Calculations on the (010) surface of NaLiAl2O4 [C2/m] (4.3 Å film) with HSE06@PBE yield a computed E_gap of 4.06 eV.
With PW91, we obtain for CoPt2Si6 [Immm] a computed E_gap of 0.00 eV.
With HSE06, we obtain for ordered In0.5Ga0.5P [P3m1] a computed E_gap of 1.53 eV. Measurements on In0.5Ga0.5P (alloy, F-43m) find a band gap of 1.9 eV (295 K).
Calculations on the (111) YB6 surface [Pm-3m] (film thickness 11.8 Å) with r²SCAN yield a computed E_gap of 0.00 eV.
Calculations on BiSbS2Te [P2/m] with HSE06@PBE yield a computed E_gap of 1.30 eV.
Calculations on beta-cristobalite SiO2 [I-42d] with PBE0@PBE yield a computed E_gap of 8.49 eV. As measured, SiO2 (phase not stated) has a band gap of 9.0 eV (indirect).
With PBEsol+D3, we obtain for the (110) chalcopyrite AgGaSe2 surface (film thickness 6.3 Å) a computed E_gap of 1.55 eV. Measurements on bulk AgGaSe2 (I-42d) find a band gap of 1.83 eV (direct).
Calculations on Rb2Pd3Se4 [Fddd] with PBE yield a computed E_gap of 0.91 eV.
With GLLB-SC, we obtain for a sheet of ZrSn2S6 [C2/m] (2 monolayers) a computed E_gap of 2.08 eV.
With HSE06@PBE, we obtain for a sheet of Al3GaTeSeS2 a computed E_gap of 1.96 eV.
Calculations on the (11-20) ordered Cs0.5Rb0.5H surface [R-3m] (film thickness 6.6 Å) with WC yield a computed E_gap of 1.84 eV.
Calculations on sulvanite (Cu3VS4) with HSE06 yield a computed E_gap of 2.04 eV. Experiment gives it a band gap of 1.3 eV (infrared absorption edge).
With PBEsol, we obtain for GeSiN2O [Cc] a computed E_gap of 3.83 eV.
With PBE, we obtain for the (11-20) MoSiC2 surface [P3m1] (film thickness 9.4 Å) a computed E_gap of 0.00 eV.
Calculations on the (100) face of neighborite (NaMgF3) (film thickness 5.5 Å) with r²SCAN yield a computed E_gap of 6.72 eV.
Calculations on the (100) ordered SnS0.5Se0.5 surface [Pmn2_1] (film thickness 4.1 Å) with HSE06 yield a computed E_gap of 1.43 eV.
Calculations on the (100) ordered CdSe0.5Te0.5 surface [P4/nmm] (film thickness 4.2 Å) with PBEsol yield a computed E_gap of 0.52 eV.
With PBEsol, we obtain for SrZn2Sb2 [P-3m1] a computed E_gap of 0.00 eV. In the lab, SrZn2Sb2 (P-3m1) shows a band gap of 0.27 eV (polycrystal, thermal gap from the Seebeck maximum).
With r²SCAN, we obtain for Pt3CoGe2Si2 [Pm] a computed E_gap of 0.00 eV.
With TPSS, we obtain for Al6WO12 [R-3] a computed E_gap of 3.11 eV.
Calculations on TeSe5 [P1] with PBEsol yield a computed E_gap of 0.22 eV.
With HSE06@PBE, we obtain for ordered ZnTe0.5Se0.5 [P-4m2] a computed E_gap of 1.89 eV. In the lab, ZnTe0.5Se0.5 (alloy, F-43m) shows a band gap of 2.12 eV.
With HSE06, we obtain for a sheet of CrSiTe3 a computed E_gap of 1.11 eV.
Calculations on the (11-20) InAlO3 surface [R3c] (film thickness 5.2 Å) with vdW-DF-cx yield a computed E_gap of 1.65 eV.
With HSE06, we obtain for CsAlBr4 [Pnma] a computed E_gap of 5.45 eV.
With HSE06@PBE, we obtain for ordered TlIn0.75Ga0.25Se2 [P-42m] a computed E_gap of 1.10 eV.
Calculations on the (010) Ta3Mo2 surface [Fmmm] (film thickness 4.6 Å) with BLYP yield a computed E_gap of 0.00 eV.
Calculations on a (100) film of ordered PtGe0.5Si0.5 (film thickness ca. 7 Å, Miller indices {110} in the underlying tetragonal lattice, Ti substitution at the outermost Ge positions) with LDA yield a computed E_gap of 0.00 eV.
With PBEsol, we obtain for the (110) half-Heusler NiMnSb surface [F-43m] (film thickness 10.3 Å) a computed E_gap of 0.00 eV. In the lab, bulk NiMnSb (C1_b half-Heusler, F-43m) shows a band gap of 0 eV (metallic, no gap).
Calculations on a sheet of BiSbSeTe2 [R3m] (2 monolayers) with r2SCAN+D3(BJ) yield a computed E_gap of 0.59 eV.
Calculations on the (100) ordered Hf0.5Zr0.5O2 surface [Pmmn] (film thickness 7.1 Å) with PBE0@PBE yield a computed E_gap of 6.16 eV.
Calculations on the (10-10) NiAs-type VP surface [P6_3/mmc] (film thickness 5.3 Å) with rVV10 yield a computed E_gap of 0.00 eV.